Relaxed structures from a DFT study of Y on Nb's site in LiNbO3 (R3c)

They can include metastable forms and reference structures, such as a clean host or a free molecule. Learned potentials proposed many of the starting structures, and made any amorphous part.

A periodic cell (Li16Nb15O48Y), relaxed in r2SCAN with forces of up to 0.29 eV/Å left:
80
Lattice="-5.1376 -8.8986 0 -10.2753 0 0 -5.1376 -2.9662 -9.2559" pbc="T T T"
Li -10.327 -11.824 -9.207
Nb -17.979 -10.366 -8.572
Nb -12.89 -10.378 -8.562
Nb -10.289 -5.881 -8.575
Nb -15.412 -5.916 -8.53
O -14.553 -10.546 -7.666
O -9.386 -10.415 -7.742
O -12.146 -8.858 -7.674
O -14.398 -7.315 -7.689
O -9.257 -7.261 -7.708
O -14.635 -4.445 -7.708
O -9.584 -4.369 -7.704
O -6.785 -2.857 -7.746
O -11.861 -2.849 -7.692
O -17.272 -8.837 -7.64
O -11.921 -6.129 -7.636
O -6.799 -6.14 -7.628
Li -10.284 -8.761 -7.157
Li -7.684 -4.444 -7.054
Li -15.394 -8.91 -6.948
Li -12.824 -4.449 -6.89
Nb -7.753 -7.534 -6.272
Nb -12.874 -7.431 -6.257
Nb -10.325 -2.98 -6.241
Y -5.124 -2.944 -6.228
O -8.809 -8.893 -5.411
O -13.922 -8.774 -5.392
O -11.201 -7.828 -5.362
O -6.247 -4.577 -5.38
O -11.202 -4.404 -5.379
O -8.63 -3.185 -5.392
O -16.101 -10.344 -5.32
O -16.391 -7.613 -5.308
O -8.53 -5.999 -5.316
O -13.487 -5.922 -5.329
O -13.487 -3.167 -5.303
Li -8.062 -1.504 -4.682
Li -10.392 -5.984 -4.598
Li -15.38 -5.947 -4.616
Li -12.828 -1.502 -4.573
O -6.239 -1.903 -4.517
Nb -7.704 -4.639 -4.153
Nb -15.438 -8.861 -3.913
Nb -12.838 -4.354 -3.938
Nb -10.29 -8.864 -3.815
O -6.769 -2.694 -3.379
O -14.734 -7.335 -3.05
O -11.759 -5.795 -3.1
O -9.237 -1.338 -3.073
O -6.812 -9.061 -3.014
O -9.545 -7.368 -3.02
O -6.733 -5.771 -2.984
O -9.315 -4.585 -3.012
O -4.229 -4.624 -3.05
O -12.095 -2.903 -2.956
O -4.096 -1.351 -3.029
O -11.933 -8.915 -2.877
Li -12.813 -7.255 -2.318
Li -10.205 -2.962 -2.312
Li -5.043 -2.958 -2.288
Li -7.703 -7.383 -2.218
Nb -5.142 -5.908 -1.602
Nb -10.282 -5.837 -1.643
Nb -2.543 -1.469 -1.584
Nb -7.733 -1.388 -1.606
O -13.723 -6.075 -0.75
O -8.653 -2.842 -0.806
O -13.583 -8.837 -0.684
O -8.415 -8.826 -0.749
O -6.127 -7.275 -0.742
O -11.288 -7.226 -0.737
O -8.606 -6.113 -0.744
O -5.832 -4.355 -0.747
O -10.969 -4.347 -0.717
O -3.562 -2.833 -0.735
O -6.043 -1.659 -0.746
O -11.149 -1.628 -0.682
Li -10.293 -8.837 -0.021
Li -7.72 -4.458 -0.046
Li -2.576 -4.409 -0.015

A periodic cell (Li16Nb15O48Y, charge +1, atomic moments summing to 0.9 μB), relaxed in r2SCAN with forces of up to 0.23 eV/Å left:
80
Lattice="-5.1376 -8.8986 0 -10.2753 0 0 -5.1376 -2.9662 -9.2559" pbc="T T T"
Li -10.344 -11.8 -9.228
Nb -17.972 -10.363 -8.582
Nb -12.893 -10.36 -8.563
Nb -10.282 -5.889 -8.568
Nb -15.421 -5.929 -8.529
O -14.548 -10.558 -7.66
O -9.365 -10.412 -7.726
O -12.15 -8.859 -7.656
O -17.241 -8.829 -7.657
O -14.4 -7.313 -7.681
O -9.249 -7.276 -7.722
O -14.609 -4.446 -7.725
O -9.589 -4.376 -7.701
O -11.86 -2.841 -7.692
O -6.78 -2.841 -7.742
O -11.916 -6.139 -7.632
O -6.797 -6.131 -7.619
Li -10.285 -8.768 -7.144
Li -7.694 -4.432 -7.091
Li -15.369 -8.915 -6.949
Li -12.794 -4.465 -6.903
Nb -7.732 -7.58 -6.304
Nb -12.878 -7.422 -6.26
Y -5.1 -3.003 -6.29
Nb -10.317 -2.98 -6.238
O -8.799 -8.894 -5.406
O -13.917 -8.771 -5.386
O -8.608 -6.061 -5.356
O -6.283 -4.565 -5.372
O -11.22 -4.392 -5.382
O -8.624 -3.201 -5.366
O -16.085 -10.345 -5.315
O -11.201 -7.834 -5.341
O -16.39 -7.611 -5.304
O -13.494 -5.921 -5.333
O -13.503 -3.16 -5.291
Li -13.257 -10.4 -4.713
Li -10.457 -6.001 -4.641
Li -15.385 -5.936 -4.612
Li -12.825 -1.495 -4.572
O -6.216 -2.037 -4.394
Nb -7.782 -4.781 -4.201
Nb -15.431 -8.85 -3.912
Nb -12.847 -4.344 -3.927
Nb -10.258 -8.793 -3.794
O -6.791 -2.727 -3.385
O -11.753 -5.79 -3.09
O -4.249 -4.611 -3.054
O -4.121 -1.351 -3.051
O -9.197 -1.336 -3.071
O -6.806 -9.064 -3.02
O -14.729 -7.336 -3.048
O -9.494 -7.321 -3.02
O -6.74 -5.805 -2.997
O -9.324 -4.561 -2.999
O -12.105 -2.891 -2.953
O -11.917 -8.946 -2.893
Li -12.809 -7.257 -2.325
Li -10.199 -2.938 -2.328
Li -7.677 -7.385 -2.201
Li -4.972 -2.952 -2.201
Nb -5.144 -5.895 -1.606
Nb -10.286 -5.812 -1.638
Nb -2.526 -1.454 -1.582
Nb -7.756 -1.354 -1.56
O -8.412 -8.814 -0.761
O -13.722 -6.071 -0.752
O -5.828 -4.339 -0.759
O -8.657 -2.828 -0.795
O -6.045 -1.659 -0.755
O -13.616 -8.8 -0.677
O -6.131 -7.257 -0.74
O -11.278 -7.221 -0.746
O -8.619 -6.094 -0.727
O -10.976 -4.321 -0.715
O -3.557 -2.814 -0.732
O -11.148 -1.614 -0.674
Li -7.71 -4.443 -0.053
Li -10.284 -8.842 -0.028
Li -2.587 -4.402 -0.039

A periodic cell (Li38Nb37O114Y, charge +1, atomic moments summing to 0.8 μB), relaxed in r2SCAN:
190
Lattice="7.7065 10.3818 4.6279 12.8441 -1.4831 -4.6279 -5.1376 11.8649 -4.6279" pbc="T T T"
O 8.488 8.88 -7.741
O 6.047 10.458 -7.737
O 8.58 11.803 -7.717
Li 5.122 8.872 -7.089
Li 7.725 13.477 -7.134
Li 10.316 8.907 -6.899
Y 7.739 10.307 -6.287
Nb 10.264 5.955 -6.203
Nb 2.527 10.355 -6.245
Nb 10.232 14.779 -6.221
O 4.266 7.302 -5.374
O 6.575 8.749 -5.355
O 1.532 9.001 -5.364
O 4.212 10.124 -5.359
O 9.168 13.382 -5.377
O 4.109 13.471 -5.385
O 11.829 17.913 -5.371
O 12.167 3.018 -5.342
O 9.28 4.575 -5.336
O 6.785 5.728 -5.35
O 11.947 5.76 -5.334
O 9.589 7.468 -5.317
O 11.945 8.973 -5.323
O -0.908 10.212 -5.34
O 9.616 10.182 -5.286
O 1.908 11.894 -5.322
O 12.162 11.907 -5.343
O 6.799 14.466 -5.333
O 11.912 14.619 -5.345
O 9.55 16.307 -5.33
Li 4.702 11.833 -4.712
Li 12.803 16.306 -4.68
Li 10.294 2.972 -4.622
Li 2.429 7.386 -4.606
Li 7.733 7.368 -4.588
Li 12.85 7.403 -4.574
Li -0.007 11.867 -4.603
Li 10.27 11.856 -4.59
Li 7.673 16.345 -4.622
O 6.649 11.302 -4.408
Nb 5.071 8.545 -4.197
Nb 12.816 13.266 -3.96
Nb 10.243 -0.021 -3.93
Nb 7.703 4.437 -3.909
Nb 12.88 4.487 -3.947
Nb -0.015 8.924 -3.894
Nb 10.259 8.979 -3.91
Nb -2.581 13.344 -3.905
Nb 2.537 13.398 -3.915
Nb 10.247 17.785 -3.934
Nb 15.412 17.771 -3.923
Nb 7.734 13.454 -3.797
O 6.051 10.632 -3.408
O 13.882 3.107 -3.074
O 3.649 12.003 -3.086
O 13.549 14.852 -3.067
O 11.266 16.406 -3.082
O 10.939 19.315 -3.051
O 8.578 -0.187 -3.025
O 5.838 1.532 -3.008
O 10.973 1.491 -3.011
O 3.574 3.087 -3.024
O 8.716 3.076 -3.037
O 11.214 4.236 -3.012
O 6.037 4.262 -3.024
O 3.264 5.982 -3.031
O 8.375 5.992 -3.038
O 13.554 5.996 -3.04
O 6.088 7.512 -2.978
O 11.326 7.543 -3.047
O 0.995 7.559 -3.049
O -1.678 8.74 -3.008
O 3.485 8.743 -3.024
O 8.592 8.732 -3.02
O 13.789 8.742 -3.008
O 0.711 10.467 -3.046
O 16.109 10.46 -3.047
O -1.563 11.987 -3.027
O 8.718 12.003 -3.027
O 13.838 11.976 -3.034
O 0.903 13.186 -3.024
O 11.167 13.173 -3.029
O 16.311 13.193 -3.011
O -1.881 14.881 -3.026
O 3.274 14.89 -3.023
O 8.46 14.925 -2.981
O 0.999 16.424 -3.03
O 6.166 16.44 -3.049
O 16.414 16.408 -3.04
O 3.472 17.601 -3.037
O 8.59 17.617 -3.013
O 13.725 17.593 -3.039
O 11.007 10.441 -2.945
O 6.062 13.304 -2.908
Li 7.714 1.472 -2.295
Li 10.3 5.95 -2.334
Li 15.412 5.944 -2.299
Li 0.038 5.955 -2.279
Li 2.643 10.394 -2.342
Li 12.874 10.367 -2.258
Li -0.014 14.836 -2.308
Li 15.451 14.809 -2.295
Li 5.137 14.937 -2.271
Li 7.69 19.292 -2.3
Li 5.131 5.9 -2.229
Li 7.875 10.382 -2.151
Li 10.298 14.846 -2.247
Nb 12.881 16.154 -1.72
Nb 0.003 2.966 -1.594
Nb 5.121 2.961 -1.59
Nb 10.268 2.958 -1.626
Nb 7.696 7.411 -1.591
Nb 12.799 7.426 -1.621
Nb 17.967 7.413 -1.609
Nb 2.611 7.476 -1.624
Nb 0.015 11.815 -1.593
Nb 10.31 11.877 -1.568
Nb 15.421 11.856 -1.591
Nb 5.099 12.003 -1.564
Nb 2.564 16.311 -1.589
Nb 7.68 16.369 -1.556
Nb 5.121 20.761 -1.592
O 1.694 2.791 -0.75
O 1.574 6.092 -0.75
O 7.021 8.984 -0.754
O 17.262 8.959 -0.755
O 4.194 10.524 -0.794
O 6.806 11.677 -0.773
O 11.843 14.907 -0.751
O 4.13 19.373 -0.763
O 1.875 0.059 -0.724
O 4.154 1.599 -0.718
O 6.82 2.788 -0.701
O 4.461 4.506 -0.708
O 9.621 4.479 -0.713
O 11.842 6.045 -0.728
O 6.723 6.054 -0.698
O 4.246 7.225 -0.698
O 9.38 7.226 -0.716
O 14.503 7.191 -0.736
O 1.896 8.983 -0.719
O 12.171 8.966 -0.705
O 9.291 10.515 -0.717
O 14.42 10.505 -0.712
O 19.546 10.503 -0.742
O 1.711 11.713 -0.737
O 11.972 11.718 -0.676
O 17.093 11.7 -0.724
O 4.395 13.438 -0.656
O 9.588 13.413 -0.712
O 14.73 13.402 -0.715
O 1.574 14.944 -0.721
O 6.698 14.977 -0.711
O 4.246 16.141 -0.71
O 9.359 16.134 -0.698
O 1.863 17.844 -0.734
O 6.98 17.882 -0.692
O 1.656 20.575 -0.723
Li 2.557 4.47 -0.002
Li 7.711 4.47 0.028
Li 5.139 8.91 -0.016
Li 10.272 8.906 0.02
Li 15.382 8.862 -0.02
Li 7.7 13.357 0.023
Li 5.111 17.816 0.036
Li 12.86 13.345 0.055
Li 2.546 13.361 0.067
Nb 5.125 5.929 0.745
Nb 10.278 5.945 0.713
Nb 2.58 10.395 0.7
Nb 7.692 10.389 0.718
Nb 12.84 10.387 0.734
Nb 10.272 14.833 0.73
Nb 5.15 14.883 0.764
O 3.471 5.737 1.645
O 5.83 7.472 1.594
O 10.96 7.479 1.588
O 3.584 9.025 1.552
O 8.691 9.026 1.583
O 13.826 9.002 1.592
O 6.025 10.214 1.589
O 11.165 10.206 1.601
O 8.381 11.934 1.571
O 6.132 13.481 1.581
O 8.601 14.66 1.597
O 5.857 16.398 1.619
Li 7.708 7.414 2.323
Li 5.143 11.874 2.325
Li 10.264 11.87 2.334
Li 7.679 10.383 4.582

A periodic cell (Li38Nb37O114Y), relaxed in r2SCAN:
190
Lattice="7.7065 10.3818 4.6279 12.8441 -1.4831 -4.6279 -5.1376 11.8649 -4.6279" pbc="T T T"
O 8.462 8.905 -7.718
O 6.049 10.468 -7.745
O 8.573 11.81 -7.726
Li 7.712 13.489 -7.145
Li 5.127 8.891 -7.048
Li 10.296 8.917 -6.888
Nb 2.517 10.372 -6.253
Nb 10.262 5.951 -6.215
Y 7.712 10.39 -6.224
Nb 10.228 14.769 -6.22
O 6.791 5.734 -5.353
O 6.598 8.754 -5.379
O 1.533 9.008 -5.371
O 4.194 10.153 -5.385
O 9.17 13.375 -5.386
O 4.1 13.473 -5.39
O 6.797 14.472 -5.354
O 11.832 17.914 -5.375
O 12.167 3.021 -5.35
O 9.28 4.573 -5.339
O 11.95 5.756 -5.347
O 4.331 7.384 -5.339
O 9.596 7.466 -5.322
O 11.953 8.97 -5.326
O -0.912 10.214 -5.348
O 9.627 10.182 -5.294
O 1.882 11.91 -5.341
O 12.171 11.91 -5.336
O 11.911 14.623 -5.344
O 9.557 16.306 -5.336
Li 4.777 11.832 -4.686
Li 12.809 -1.471 -4.621
Li 10.29 2.967 -4.621
Li 2.495 7.413 -4.596
Li 7.734 7.383 -4.603
Li 12.864 7.403 -4.588
Li 10.293 11.85 -4.569
Li -0.014 11.871 -4.602
Li 7.675 16.295 -4.62
Li 12.817 16.311 -4.645
O 6.606 11.448 -4.529
Nb 5.148 8.709 -4.138
Nb 12.874 4.488 -3.952
Nb 10.235 -0.022 -3.937
Nb 7.701 4.443 -3.916
Nb -0.012 8.92 -3.904
Nb 10.267 8.981 -3.92
Nb -2.584 13.346 -3.908
Nb 12.828 13.308 -3.933
Nb 2.535 13.39 -3.917
Nb 10.244 17.796 -3.941
Nb 15.414 17.798 -3.911
Nb 7.695 13.389 -3.821
O 6.08 10.648 -3.389
O 13.877 3.108 -3.075
O 13.559 5.997 -3.051
O 11.335 7.534 -3.054
O 0.99 7.552 -3.054
O 0.7 10.462 -3.053
O 16.112 10.459 -3.058
O 3.611 12.014 -3.085
O 13.533 14.877 -3.052
O 11.257 16.426 -3.064
O 13.716 17.603 -3.052
O 10.933 19.326 -3.061
O 8.565 -0.176 -3.047
O 5.83 1.54 -3.019
O 10.963 1.5 -3.029
O 3.569 3.093 -3.032
O 8.712 3.078 -3.045
O 11.211 4.241 -3.02
O 6.031 4.273 -3.034
O 3.261 5.988 -3.038
O 8.373 5.992 -3.036
O 6.101 7.56 -2.97
O -1.683 8.734 -3.022
O 3.486 8.728 -3.039
O 8.611 8.719 -3.02
O 13.793 8.741 -3.018
O -1.568 11.993 -3.028
O 8.74 12.012 -3.008
O 13.841 11.98 -3.041
O 0.891 13.187 -3.033
O 11.174 13.179 -3.025
O 16.301 13.195 -3.028
O -1.88 14.886 -3.031
O 3.261 14.895 -3.036
O 8.417 14.894 -3.003
O 0.995 16.427 -3.035
O 6.152 16.436 -3.047
O 16.405 16.416 -3.039
O 3.47 17.61 -3.045
O 8.585 17.616 -3.028
O 11.012 10.444 -2.947
O 6.049 13.34 -2.884
Li 7.71 1.479 -2.303
Li 5.137 5.928 -2.257
Li 10.297 5.946 -2.332
Li 15.415 5.932 -2.304
Li 0.02 5.952 -2.291
Li 2.626 10.387 -2.341
Li 7.788 10.392 -2.269
Li 12.875 10.379 -2.269
Li -0.01 14.833 -2.291
Li 10.284 14.839 -2.274
Li 15.421 14.826 -2.298
Li 5.124 14.932 -2.263
Li 7.685 19.283 -2.299
Nb 12.853 16.24 -1.671
Nb 10.262 2.949 -1.628
Nb 0.004 2.965 -1.6
Nb 5.123 2.968 -1.596
Nb 7.705 7.418 -1.587
Nb 12.797 7.423 -1.628
Nb 17.968 7.411 -1.615
Nb 2.611 7.471 -1.634
Nb 0.01 11.832 -1.588
Nb 10.294 11.871 -1.57
Nb 15.418 11.86 -1.603
Nb 5.122 11.97 -1.604
Nb 2.559 16.321 -1.596
Nb 7.694 16.352 -1.573
Nb 5.117 20.764 -1.596
O 1.694 2.8 -0.753
O 1.578 6.091 -0.752
O 17.262 8.962 -0.765
O 4.196 10.51 -0.81
O 6.806 11.684 -0.754
O 4.128 19.379 -0.757
O 1.874 0.062 -0.724
O 4.146 1.606 -0.727
O 6.812 2.802 -0.712
O 4.455 4.514 -0.716
O 9.622 4.481 -0.721
O 11.848 6.04 -0.729
O 6.726 6.057 -0.704
O 4.249 7.229 -0.704
O 9.391 7.23 -0.72
O 14.506 7.194 -0.745
O 1.897 8.985 -0.735
O 7.02 8.981 -0.746
O 12.169 8.966 -0.714
O 9.29 10.508 -0.715
O 14.421 10.507 -0.723
O 19.546 10.506 -0.746
O 1.714 11.713 -0.748
O 11.973 11.718 -0.686
O 17.093 11.704 -0.742
O 4.415 13.409 -0.674
O 9.592 13.417 -0.708
O 14.729 13.404 -0.722
O 11.847 14.934 -0.746
O 1.572 14.954 -0.724
O 6.704 14.982 -0.707
O 4.246 16.137 -0.723
O 9.371 16.144 -0.711
O 1.867 17.851 -0.738
O 6.988 17.875 -0.712
O 1.656 20.582 -0.727
Li 2.562 4.474 0.005
Li 7.715 4.465 0.023
Li 5.141 8.905 -0.018
Li 10.277 8.904 0.02
Li 15.38 8.869 -0.02
Li 2.552 13.362 0.041
Li 7.698 13.36 0.016
Li 12.856 13.358 0.035
Li 5.117 17.808 0.028
Nb 5.122 5.929 0.736
Nb 10.283 5.94 0.711
Nb 2.584 10.395 0.688
Nb 7.693 10.393 0.708
Nb 12.835 10.396 0.72
Nb 10.27 14.837 0.721
Nb 5.143 14.868 0.745
O 3.582 9.023 1.546
O 3.469 5.736 1.634
O 5.828 7.473 1.59
O 10.959 7.479 1.586
O 8.69 9.027 1.582
O 13.817 9.005 1.578
O 6.027 10.214 1.586
O 11.163 10.21 1.595
O 8.388 11.935 1.572
O 6.131 13.481 1.58
O 8.598 14.666 1.59
O 5.842 16.39 1.604
Li 7.706 7.416 2.325
Li 5.142 11.877 2.318
Li 10.27 11.873 2.332

A periodic cell (Li16Nb15O48Y, charge +1, net moment 1 μB), relaxed in HSE06 with forces of up to 0.25 eV/Å left:
80
Lattice="-5.1376 -8.8986 0 -10.2753 0 0 -5.1376 -2.9662 -9.2559" pbc="T T T"
Nb -17.977 -10.361 -8.572
Nb -12.899 -10.354 -8.564
Nb -10.282 -5.896 -8.559
Nb -15.422 -5.949 -8.528
O -6.785 -2.801 -7.76
O -14.509 -10.584 -7.653
O -9.33 -10.424 -7.725
O -12.19 -8.877 -7.652
O -14.384 -7.271 -7.672
O -9.24 -7.231 -7.715
O -14.64 -4.484 -7.731
O -9.644 -4.39 -7.699
O -11.857 -2.78 -7.679
O -17.294 -8.836 -7.642
O -11.87 -6.18 -7.623
O -6.753 -6.156 -7.614
Li -10.288 -8.756 -7.191
Li -7.701 -4.431 -7.124
Li -15.37 -8.921 -6.973
Li -12.784 -4.47 -6.913
Nb -7.737 -7.596 -6.295
Nb -12.872 -7.436 -6.251
Y -5.107 -3.03 -6.311
Nb -10.313 -2.986 -6.232
O -8.8 -8.846 -5.402
O -13.937 -8.726 -5.389
O -6.314 -4.548 -5.352
O -11.231 -4.343 -5.378
O -8.662 -3.237 -5.37
O -16.028 -10.374 -5.305
O -11.241 -7.875 -5.325
O -16.438 -7.657 -5.293
O -8.57 -6.078 -5.328
O -13.431 -5.951 -5.327
O -13.539 -3.196 -5.257
Li -13.324 -10.4 -4.765
Li -10.474 -5.984 -4.666
Li -15.387 -5.936 -4.623
Li -12.822 -1.508 -4.583
O -6.211 -2.045 -4.392
Nb -7.787 -4.802 -4.202
Nb -15.43 -8.85 -3.906
Nb -12.84 -4.342 -3.921
Nb -10.259 -8.789 -3.774
O -6.802 -2.691 -3.436
O -11.736 -5.743 -3.084
O -9.177 -1.28 -3.077
O -6.753 -9.109 -3.004
O -14.781 -7.351 -3.046
O -9.541 -7.338 -3.001
O -6.735 -5.76 -3.003
O -4.197 -4.651 -3.041
O -9.282 -4.587 -2.994
O -4.111 -1.292 -3.039
O -11.864 -8.959 -2.858
O -12.153 -2.915 -2.94
Li -10.185 -2.943 -2.361
Li -12.8 -7.237 -2.346
Li -7.671 -7.383 -2.211
Li -4.923 -2.954 -2.195
Nb -5.144 -5.893 -1.605
Nb -10.282 -5.812 -1.636
Nb -2.525 -1.449 -1.574
Nb -7.751 -1.346 -1.55
O -8.362 -8.823 -0.755
O -5.776 -4.354 -0.755
O -8.662 -2.777 -0.811
O -13.565 -8.815 -0.658
O -11.294 -7.156 -0.734
O -6.144 -7.202 -0.741
O -13.77 -6.101 -0.748
O -8.656 -6.12 -0.719
O -10.922 -4.337 -0.71
O -3.568 -2.762 -0.724
O -6.093 -1.691 -0.737
O -11.198 -1.646 -0.662
Li -7.709 -4.438 -0.088
Li -2.59 -4.396 -0.065
Li -10.283 -8.83 -0.042
Li -5.217 -8.827 -0.015

A periodic cell (Li16Nb15O48Y), relaxed in HSE06 with forces of up to 0.16 eV/Å left:
80
Lattice="-5.1376 -8.8986 0 -10.2753 0 0 -5.1376 -2.9662 -9.2559" pbc="T T T"
Li -10.328 -11.82 -9.243
Nb -17.975 -10.357 -8.566
Nb -12.898 -10.368 -8.565
Nb -10.29 -5.89 -8.569
Nb -15.416 -5.932 -8.529
O -6.79 -2.814 -7.758
O -14.515 -10.574 -7.666
O -9.344 -10.44 -7.736
O -12.188 -8.879 -7.665
O -14.385 -7.269 -7.68
O -9.247 -7.215 -7.695
O -14.675 -4.468 -7.713
O -9.641 -4.389 -7.7
O -11.855 -2.785 -7.673
O -17.322 -8.843 -7.634
O -11.876 -6.173 -7.628
O -6.756 -6.169 -7.629
Li -10.281 -8.749 -7.192
Li -7.692 -4.449 -7.084
Li -15.394 -8.91 -6.971
Li -12.82 -4.452 -6.906
Nb -7.757 -7.54 -6.261
Nb -12.874 -7.446 -6.251
Nb -10.311 -2.981 -6.235
Y -5.146 -2.955 -6.242
O -8.806 -8.839 -5.408
O -13.932 -8.733 -5.386
O -6.269 -4.567 -5.373
O -11.213 -4.347 -5.37
O -8.658 -3.22 -5.392
O -16.045 -10.372 -5.31
O -11.24 -7.859 -5.343
O -16.434 -7.659 -5.304
O -13.434 -5.953 -5.33
O -8.49 -6.014 -5.3
O -13.529 -3.204 -5.272
Li -8.07 -1.514 -4.712
Li -15.379 -5.953 -4.636
Li -10.394 -5.97 -4.619
Li -12.824 -1.506 -4.59
O -6.243 -1.91 -4.509
Nb -7.7 -4.652 -4.152
Nb -15.433 -8.864 -3.909
Nb -12.841 -4.35 -3.926
Nb -10.305 -8.859 -3.804
O -6.78 -2.692 -3.401
O -14.787 -7.351 -3.05
O -11.746 -5.752 -3.082
O -9.217 -1.282 -3.067
O -6.761 -9.106 -3.006
O -9.588 -7.381 -3.02
O -6.723 -5.723 -2.983
O -4.184 -4.662 -3.039
O -9.283 -4.619 -3.01
O -4.093 -1.291 -3.021
O -12.147 -2.919 -2.947
O -11.887 -8.932 -2.84
Li -12.811 -7.25 -2.332
Li -10.197 -2.96 -2.345
Li -5.041 -2.951 -2.313
Li -7.7 -7.381 -2.244
Nb -5.143 -5.902 -1.602
Nb -10.281 -5.836 -1.646
Nb -2.547 -1.466 -1.578
Nb -7.727 -1.384 -1.594
O -8.663 -2.792 -0.812
O -13.53 -8.852 -0.67
O -8.365 -8.834 -0.747
O -11.294 -7.168 -0.726
O -6.136 -7.218 -0.741
O -13.764 -6.109 -0.745
O -8.646 -6.14 -0.738
O -10.914 -4.357 -0.719
O -5.779 -4.375 -0.737
O -3.572 -2.779 -0.726
O -11.2 -1.664 -0.671
O -6.085 -1.693 -0.725
Li -7.719 -4.454 -0.072
Li -10.293 -8.835 -0.039
Li -2.576 -4.404 -0.038

A periodic cell (Li16Nb15O48Y, charge +1, net moment 1 μB), relaxed in DD-RSH-CAM with forces of up to 0.14 eV/Å left:
80
Lattice="-5.1376 -8.8986 0 -10.2753 0 0 -5.1376 -2.9662 -9.2559" pbc="T T T"
Nb -17.977 -10.358 -8.568
Nb -12.901 -10.353 -8.565
Nb -10.283 -5.899 -8.558
Nb -15.421 -5.955 -8.528
O -6.781 -2.784 -7.764
O -14.496 -10.598 -7.652
O -9.316 -10.437 -7.721
O -14.376 -7.256 -7.67
O -9.235 -7.215 -7.712
O -14.657 -4.493 -7.733
O -9.664 -4.394 -7.698
O -11.851 -2.759 -7.675
O -12.206 -8.883 -7.649
O -17.315 -8.837 -7.637
O -11.854 -6.199 -7.621
O -6.739 -6.167 -7.615
Li -10.287 -8.754 -7.209
Li -7.701 -4.426 -7.138
Li -15.367 -8.925 -6.981
Li -12.784 -4.475 -6.916
Nb -7.74 -7.596 -6.293
Y -5.111 -3.041 -6.315
Nb -12.871 -7.443 -6.248
Nb -10.314 -2.987 -6.233
O -8.801 -8.822 -5.397
O -13.943 -8.714 -5.389
O -11.24 -4.325 -5.377
O -8.676 -3.252 -5.37
O -16.006 -10.382 -5.302
O -11.253 -7.89 -5.318
O -16.45 -7.675 -5.293
O -8.551 -6.08 -5.317
O -13.409 -5.96 -5.328
O -6.323 -4.535 -5.344
O -13.558 -3.213 -5.244
Li -13.347 -10.407 -4.771
Li -10.475 -5.971 -4.671
Li -15.389 -5.933 -4.628
Li -12.825 -1.515 -4.59
O -6.213 -2.049 -4.389
Nb -7.785 -4.801 -4.201
Nb -15.43 -8.85 -3.907
Nb -12.84 -4.343 -3.919
Nb -10.261 -8.783 -3.769
O -6.809 -2.684 -3.447
O -11.726 -5.727 -3.082
O -9.167 -1.258 -3.077
O -6.736 -9.129 -3.001
O -14.804 -7.352 -3.049
O -9.558 -7.337 -2.995
O -6.731 -5.74 -3.003
O -4.179 -4.669 -3.036
O -9.27 -4.602 -2.992
O -4.106 -1.269 -3.039
O -12.173 -2.922 -2.938
O -11.848 -8.969 -2.846
Li -12.794 -7.232 -2.351
Li -10.179 -2.946 -2.371
Li -7.67 -7.379 -2.213
Li -4.913 -2.951 -2.2
Nb -5.144 -5.894 -1.606
Nb -10.281 -5.811 -1.632
Nb -2.524 -1.449 -1.575
Nb -7.75 -1.341 -1.546
O -8.339 -8.823 -0.755
O -5.753 -4.358 -0.753
O -8.67 -2.757 -0.817
O -13.544 -8.818 -0.651
O -6.151 -7.183 -0.742
O -11.3 -7.135 -0.73
O -13.783 -6.119 -0.748
O -8.668 -6.133 -0.717
O -10.9 -4.338 -0.709
O -3.577 -2.742 -0.726
O -11.214 -1.66 -0.659
O -6.109 -1.707 -0.73
Li -7.709 -4.438 -0.099
Li -2.595 -4.393 -0.074
Li -10.28 -8.829 -0.045
Li -5.22 -8.825 -0.026

A periodic cell (Li16Nb15O48Y), relaxed in DD-RSH-CAM with forces of up to 0.16 eV/Å left:
80
Lattice="-5.1376 -8.8986 0 -10.2753 0 0 -5.1376 -2.9662 -9.2559" pbc="T T T"
Li -10.334 -11.82 -9.248
Nb -17.975 -10.354 -8.562
Nb -12.901 -10.367 -8.569
Nb -10.292 -5.892 -8.567
Nb -15.417 -5.934 -8.528
O -6.79 -2.794 -7.764
O -14.504 -10.588 -7.665
O -9.327 -10.447 -7.734
O -12.206 -8.884 -7.666
O -14.375 -7.253 -7.677
O -9.242 -7.198 -7.692
O -14.696 -4.477 -7.713
O -9.662 -4.391 -7.7
O -11.849 -2.762 -7.667
O -17.344 -8.839 -7.63
O -11.86 -6.193 -7.628
O -6.743 -6.177 -7.631
Li -10.281 -8.745 -7.216
Li -7.692 -4.444 -7.097
Li -15.392 -8.913 -6.978
Li -12.824 -4.454 -6.906
Nb -7.758 -7.541 -6.257
Nb -12.87 -7.45 -6.25
Nb -10.311 -2.985 -6.235
Y -5.151 -2.958 -6.243
O -8.805 -8.813 -5.404
O -13.936 -8.721 -5.388
O -6.277 -4.557 -5.36
O -11.22 -4.327 -5.368
O -8.668 -3.234 -5.39
O -16.022 -10.381 -5.309
O -11.253 -7.88 -5.338
O -16.444 -7.68 -5.305
O -13.41 -5.963 -5.331
O -8.467 -6.015 -5.289
O -13.548 -3.222 -5.256
Li -8.07 -1.523 -4.715
Li -15.38 -5.952 -4.64
Li -10.389 -5.953 -4.617
Li -12.825 -1.514 -4.596
O -6.254 -1.907 -4.503
Nb -7.703 -4.653 -4.152
Nb -15.431 -8.868 -3.912
Nb -12.839 -4.355 -3.927
Nb -10.312 -8.854 -3.796
O -6.78 -2.686 -3.411
O -14.812 -7.355 -3.055
O -11.735 -5.735 -3.077
O -9.201 -1.261 -3.068
O -6.742 -9.13 -3.007
O -9.609 -7.383 -3.015
O -6.717 -5.697 -2.982
O -4.166 -4.681 -3.034
O -9.27 -4.634 -3.006
O -4.093 -1.275 -3.026
O -12.169 -2.929 -2.946
O -11.873 -8.938 -2.822
Li -10.191 -2.964 -2.351
Li -12.802 -7.245 -2.334
Li -5.041 -2.949 -2.326
Li -7.702 -7.379 -2.246
Nb -5.143 -5.904 -1.603
Nb -10.28 -5.835 -1.646
Nb -2.546 -1.466 -1.582
Nb -7.73 -1.378 -1.586
O -8.343 -8.836 -0.752
O -8.671 -2.772 -0.816
O -13.512 -8.854 -0.66
O -6.143 -7.2 -0.745
O -11.299 -7.144 -0.72
O -8.657 -6.154 -0.737
O -13.778 -6.128 -0.747
O -10.889 -4.361 -0.718
O -5.755 -4.382 -0.732
O -3.581 -2.759 -0.728
O -11.221 -1.678 -0.669
O -6.102 -1.712 -0.721
Li -7.72 -4.453 -0.085
Li -10.291 -8.833 -0.042
Li -2.578 -4.401 -0.044
